ReSi (P-6m2) by r²SCAN => V/N 14 A^3/atom; vs measured: ReSi (P213): volume = 13.61 Å³/atom (diffraction)
TcMn3B4 (Cmc21) by r²SCAN => V/N 9 A^3/atom
CaB2O4 (Pbcn) by HSE06 => V/N 11 A^3/atom; vs measured: volume = 10.98 Å³/atom (diffraction)
Cs2NaSn3Sb3 (P3m1, no. 156) by r2SCAN+rVV10 => V/N 38 A^3/atom
Al2GeTe (I-42d, no. 122) by HSE06+D3 => V/N 26 A^3/atom
TeO2 (Fdd2, no. 43) by HSE06 => V/N 16 A^3/atom; vs measured: TeO2 (P41212): volume = 14.66 Å³/atom (diffraction)
HfZr3O6S2 (Pcca, no. 54) by r²SCAN => V/N 12 A^3/atom
Ga4OSe4 (Cm, no. 8) by r²SCAN => V/N 24 A^3/atom
ZnAl2SiN4 (P-42m, no. 111) by r²SCAN => V/N 10 A^3/atom
CaY3Te4 (Pm-3m) by PBEsol => V/N 29 A^3/atom
Tl4TiSnO6 (P-1, no. 2) by r2SCAN+U => V/N 17 A^3/atom
KNaGa2Sb8 (Pmn21) by r2SCAN+rVV10 => V/N 31 A^3/atom
ScP3O9 (Cc, no. 9) by r²SCAN => V/N 13 A^3/atom; vs measured: ScP3O9 (I-43d): volume = 14.24 Å³/atom (diffraction)
Fe2Co7Al2B8 (Immm, no. 71) by r²SCAN => V/N 8 A^3/atom
Zn3GaO3N (P3m1, no. 156) by HSE06 => V/N 12 A^3/atom
LiCuMn5Te8 (P3m1, no. 156) by r²SCAN => V/N 26 A^3/atom
Li8(NO3)6(O2) (C2/c, no. 15) by r2SCAN+rVV10 => V/N 9 A^3/atom
TlIn2Se4 (Fd-3m, no. 227) by r²SCAN => V/N 29 A^3/atom
Ba3ScBi3 (C2/m, no. 12) by r²SCAN => V/N 44 A^3/atom
GaAlS2 (C2/c, no. 15) by r²SCAN => V/N 24 A^3/atom
BaWO3F2 (Pm) by r²SCAN => V/N 17 A^3/atom
Na2LaO2 (P-3m1, no. 164) by r2SCAN+rVV10 => V/N 20 A^3/atom
WSeS (P-6m2) by r2SCAN+D4 => V/N 19 A^3/atom
NiAsTe (P213, no. 198) by r²SCAN => V/N 19 A^3/atom
NaGeB6 (Cmce) by r²SCAN => V/N 10 A^3/atom
Tl2Ca2Pb2Mg3Ge4S16 (I-42d, no. 122) by HSE06 => V/N 24 A^3/atom
Mg2HfZr2 (I4/mmm, no. 139) by r²SCAN => V/N 23 A^3/atom
Co3RhO6 (R3, no. 146) by r²SCAN => V/N 9 A^3/atom
CsTaWO6 (Ima2, no. 46) by r²SCAN => V/N 16 A^3/atom
Cu9Cd3SnAs3S13 (R3, no. 146) by r²SCAN => V/N 20 A^3/atom
Zn4Al2Te5 (I41/amd) by r2SCAN+rVV10 => V/N 29 A^3/atom
Tl2HgS4 (I-4, no. 82) by r2SCAN+rVV10 => V/N 26 A^3/atom